- monoclinic Ba₃Zn₄Ge₂ (C2/m): DFT-HSE06 computed energy gap 0.0 eV
- PrRh2Si2 (I4/mmm): DFT-HSE06 computed energy gap 0.0 eV [observed: band gap = 0 eV (a metal, no gap)]
- BeZnS2 (Pna21), (100) surface, 6.2 Å film: r²SCAN+D3(BJ) computed energy gap 3.7 eV
- orthorhombic potassium cuprate(III) (Cmcm): HSEsol computed energy gap 2.9 eV
- monoclinic Pd₆In₅Sn₃ (Cm): DFT-r2SCAN computed energy gap 0.0 eV
- Pd8SbP2 (C2/m), (100) surface, 7.1 Å film: r²SCAN+SOC computed energy gap 0.0 eV
- NbVB (I4/mmm), (100) surface, 9.9 Å film: DFT-HSE06 computed energy gap 0.0 eV
- (010)-oriented monoclinic Cu₂CdSiS₃Se surface (Cm), 3.9 Å thick layer: DFT-r2SCAN computed energy gap 1.9 eV
- (100)-oriented tetragonal Ni₅Ga₂Sb surface (I4/mmm), 9.3 Å thick layer: rev-vdW-DF2 computed energy gap 0.0 eV
- tetragonal europium hydride bromide (P4/nmm): PBEsol+SOC (remark: doubtful: the gap is so narrow that the bands may be crossed or inverted) computed energy gap 0.0 eV
- (112̄0)-oriented hexagonal Sc₂CS surface (P6₃/mmc), 5.1 Å thick layer: DFT-PBEsol computed energy gap 0.4 eV
- NaLuSeS (P2/m): WC computed energy gap 1.9 eV
- (110)-oriented tetragonal Mg₄ZnIn₅ surface (P4/mmm), 6.7 Å thick layer: DFT-HSE06 computed energy gap 0.0 eV
- tetragonal tantalum diboride (I4₁/amd): HISS computed energy gap 0.0 eV [observed: TaB2 (phase not stated): band gap = 0 eV (metallic, no gap)]
- monoclinic Hf₂ZrTaS₈ (C2/m), 2D slab, layer count 2: HISS+SOC computed energy gap 0.0 eV
- orthorhombic Ni₄GeSi (Pmn2₁): DFT-HSE06 computed energy gap 0.0 eV
- Sc₂Al₃Ge₂, (100) thin film, slab thickness of about 10 Å, indexed in the ordered cell, Al atoms nearest the surface replaced with Ga: DFT-HSE06 computed energy gap 0.0 eV
- Ti2TaAl3 (Cmmm): HISS computed energy gap 0.0 eV
- orthorhombic WPd₂Pt (Fmmm): DFT-HSE06 computed energy gap 0.0 eV
- ZrIrCoZn (F-43m), (110) surface, 8.7 Å film: MS-PBEl computed energy gap 0.0 eV
- (101̄0)-oriented trigonal Hf₃C₂N surface (P3̄m1), 5.6 Å thick layer: r²SCAN+SOC computed energy gap 0.0 eV
- In2Al2N3P (P3m1): DFT-HSE06 computed energy gap 0.0 eV
- orthorhombic La₂CuNiRu₂Ge₄ (C222): DFT-r2SCAN computed energy gap 0.0 eV
- monoclinic B₂NAs (C2), 2D slab, layer count 1: DFT (LDA) computed energy gap 1.1 eV